Simulation summary

According to vdW-DF-cx, WSSe in P-6m2, no. 187 has a V/N of 18.9 Å³ per atom.
At the DFT (LDA) level, the silver antimonide Ag2Sb in P4/nmm, no. 129 (remark: doubtful: it includes the strain energy of another functional's geometry) shows a formation enthalpy of 0.05 eV per atom.
According to DFT-PBEsol, ordered K0.5Li0.5S in P63/mmc, no. 194 has a lattice parameter a of 4.254 Å, a c-axis lattice parameter of 11.85 Å, a ρ of 1.970 g/cm³ and an avg. NN distance r_NN of 2.504 Å.
Experimentally, unstrained CrSi2 (P6422) has a volume of 12.02 Å³/atom (diffraction). According to DFT-PBEsol, hexagonal CrSi2 (-1.2% uniaxial strain along [0001]) has a V/N of 11.5 Å³ per atom.
At the GFN1-xTB (tight binding) level, ordered Ge0.75Si0.25 in P3m1, no. 156 (+3.6% uniaxial strain along [11-20]) shows a V/N of 24.0 Å³ per atom.
According to DFT (r2SCAN), the hafnium tantalum molybdenum carbide HfTaMoC3 in P-3m1, no. 164 (-2.25% uniaxial strain along [11-20]) has a V/N of 11.2 Å³ per atom.
According to DFT-PBE, the sodium lanthanum zirconium oxide NaLaZr2O6 in Pmma, no. 51 (+2.4% biaxial strain in the (010) plane) (remark: doubtful) has a direction-averaged hole mass m_h (harmonic mean) of 3.648 m_e.
At the PBE+D3(BJ) level, HfSnS2Se2 in P3m1, no. 156 shows a m_e* of 0.49 m_e.